Computed values

Compound & Space group & System & Functional & Remark & Theoretical band-gap energy [eV] & measured \\
\hline
rutile hafnium oxide & - & -1% biaxial strain in the (001) plane & HSEsol & - & 5.56 & unstrained HfO2 (monoclinic, P21/c): band gap 5.7 eV \\
RbSc2Cl7 & Cmmm & +3% biaxial strain in the (001) plane, other dimensions held & LDA & - & 2.37 & - \\
cubic VRu2Si & Fm-3m, #225 & at 7.5 GPa & HSE06 & not the ground state & 0.00 & - \\
beta-gallium selenide & - & - & rVV10 & - & 0.37 & band gap 2.0 eV \\
rhombohedral InAl4P4Sb & R3m, #160 & -3% uniaxial strain along [11-20] & optB88-vdW & doubtful: the gap is so narrow that the bands may be crossed or inverted & 0.02 & - \\
trigonal Sn3Ge4C & P3m1, #156 & - & vdW-DF3-opt1 & - & 0.00 & - \\
ScCu5 & P6/mmm & - & PBEsol & - & 0.00 & - \\
tetragonal Ti4TaCo3 & P4/mmm, #123 & +0.8% uniaxial strain along [110] & r2SCAN & - & 0.00 & - \\